DFT results

* Ca2AgIn (Fm-3m), Pt substituting for Ag, 1 in 8: r2SCAN cell parameter a 7.505 Å, avg. dopant–NN distance (8 neighbors) 3.141 Å, relative variation of the volume per atom -1.317 %
* monoclinic VAlO₃ (P2₁/m, monoclinic), (100) facet, slab thickness = 9.8 Å: r2SCAN (remark: not the ground state) maximum site-projected spin moment 1.700 μB
* Mo3PtSe4Te4 (R3m): HSE06 (remark: doubtful: it includes the strain energy of another functional's geometry) E_f -0.5 eV/atom
* tetragonal InSn₃ (I4/mmm, tetragonal): GAM (remark: doubtful: it relaxed to a cell whose proportions differ from the given one's by over 8%) DOS within ~0.4 eV of EF 0.521 states/eV per atom
* ErCuAl (P-62m): TASK DOS within ~0.2 eV of EF 1.173 states/eV per atom, spin polarization ratio near the Fermi energy -61.03 %, maximum site-projected spin moment 2.829 μB; vs measured: ordered moment 6.7 μB (for Er, neutron diffraction)
* orthorhombic Mg₂SbPO₆ (Cmcm, orthorhombic): PBEsol volume per atom 12 Å³ per atom
* rhombohedral Na₂YInI₆ (R3, rhombohedral): HSE06 calculated largest gap near EF 3.406 eV, calculated gap between the highest occupied and lowest unoccupied levels 3.406 eV
* triclinic Ti₂Al₅ (P1̄, triclinic), Nᵢ⁰ defect, 28-atom simulation cell, Al-rich chemical potentials: PBEsol ΔEf -1.9 eV
* tetragonal Pt₈In (I4/mmm, tetragonal), (001) facet, slab thickness = 5.9 Å: r2SCAN γ_surf 1.9 J/m²
* MgZn2-type TiZn₂, Ga_Zn defect (12-fold site), 1-in-24 replacement: HSE06 DOS within ~0.4 eV of EF 0.332 states/eV per atom, spin polarization ratio near the Fermi energy -6.38 %, maximum site-projected spin moment 1.297 μB
* orthorhombic Ta₈Ga₂AlGeC₄ (Imm2, orthorhombic): PET-OMAD-S (machine-learned potential) E_f -0.6 eV/atom
* tetragonal Sr₄CaBi₂O₂ (P4/mmm, tetragonal): PBEsol transverse sound velocity vt of the polycrystalline aggregate 2.229 km/s, elastic Debye temperature θD 244.4 K
* orthorhombic La₃Cu₂Sn₂ (Immm, orthorhombic), (100) facet, slab thickness = 8.8 Å: r2SCAN γ_surf 1.1 J/m²
* Heusler DyPd₂Sn, (110) facet, slab thickness = 9.5 Å: PBEsol nearest-neighbor distance averaged over all atoms 2.774 Å, height difference between the highest and lowest nuclei in the film 7.882 Å, smallest interatomic separation 2.749 Å
* orthorhombic CaPdIn₂ (Cmcm, orthorhombic), (001) facet, slab thickness = 3.9 Å: r2SCAN DOS within ~0.2 eV of EF 1.065 states/eV per atom
* orthorhombic Zr₂Co₂Al (Immm, orthorhombic), Bᵢ⁰ defect, 30-site supercell: AM05 DOS within ~0.4 eV of EF 0.860 states/eV per atom